TlScCs2Cl6 (Fm-3m) (+0.8% biaxial strain in the (001) plane) was studied in HSE06, where its theoretical smallest valence-to-conduction band gap at the same k-point equals 4.613 eV.
Within PBEsol, β-quartz silicon dioxide is found to have a theoretical smallest valence-to-conduction band gap at the same k-point of 5.847 eV. Measurements on SiO2 (P42/mnm) find an optical gap of 8.75 eV (single crystal, 290 K, optical absorption threshold).
Within HSE06@PBE, AsF5 (I4/m) (+1% biaxial strain in the (001) plane, other dimensions held) is found to have a theoretical smallest valence-to-conduction band gap at the same k-point of 5.888 eV.
Within PBE, AlSrLi3Te4 (P-43m) (-2% biaxial strain in the (001) plane) is found to have a theoretical smallest valence-to-conduction band gap at the same k-point of 1.434 eV.